Simulation summary

We ran LDA on Sc2MnS4Cl2 in I4/mmm (+0.75% shear strain between [110] and [001]) and found that its magnetic moment is 0.33 μB per atom.
When a two-dimensional structure of CoBrCl is calculated with GGA-PBEsol, the magnetic moment is 1.00 μB per atom.
We ran GGA-PBE on a two-dimensional structure of NiO (+1.5% biaxial strain in its plane) and found that its magnetic moment is 0.55 μB per atom.
We ran LDA on PbRuO3 in Pm-3m (remark: doubtful) and found that its magnetic moment is 0.25 μB per atom.
When CoRh in P-6m2, #187 (-2% biaxial strain in the (0001) plane) is calculated with LDA, the magnetic moment is 0.90 μB per atom.
We ran HSE06 on rokühnite (H4FeO2Cl2) (+1% biaxial strain in the (010) plane) and found that its magnetic moment is 0.44 μB per atom. As measured, unstrained H4FeO2Cl2 (C2/m) has a saturation moment per atom of 0.4722 μB (in a saturating field, 4 K, static-field magnetization).
We ran PW91 on ζ-Mn2N in Pbcn and found that its magnetic moment is 1.27 μB per atom.
We ran PBE+U on Ag6Mn2O7 in P2/c and found that its magnetic moment is 0.40 μB per atom.